DFT results

| Crystal | Symmetry | System | Functional | Result | observed |
|---|---|---|---|---|---|
| MgGa2Se2Br2 | R-3m | (0001) surface | r2SCAN+rVV10 | surface energy per unit area 0.1 J m⁻² | - |
| trirutile MgTa2O6 | - | wavelength: 193 | HSE06 with independent particles, at long wavelengths | zero-frequency refractive index n(0) from HSE06 bands in the IPA 2.05; static birefringence Δn (HSE06, IPA) 0.083 | refractive index 2.18 (along c, direct focusing in a polarizing microscope) |
| PbGeTe2 | R3m | - | r2SCAN, of the electrons alone, at long wavelengths | optical birefringence 0.294; real part of the refractive index 5.395 | - |
| CoNi3Be5 | I4mm | - | r2SCAN | r2SCAN resistivity of a square wire of width 8 nm at 300 K 23.4 μΩ·cm | - |
| MnFe6Co2 | C2/m | (20-1) surface plane | r2SCAN | surface energy per unit area 2.3 J m⁻² | - |
| ZnIn2Ga2As4Te | Cm | - | G0W0@r2SCAN | G₀W₀ conduction-band complexity factor 0.9; G0W0 electron effective mass along the lightest direction 0.06 m_e; m_e* (G0W0, heaviest direction) 0.06 m_e; assured G₀W₀ conduction-band complexity factor 0.9; assured DOS mass m_d* for electrons from G₀W₀ 0.06 m_e | - |
| Ra6BaIr2Te2 | P-3m1 | - | r2SCAN+rVV10 | bulk elastic modulus 17 GPa | - |
| AgO | P42/m | (120) surface plane | r2SCAN | surface energy per unit area 0.7 J m⁻² | - |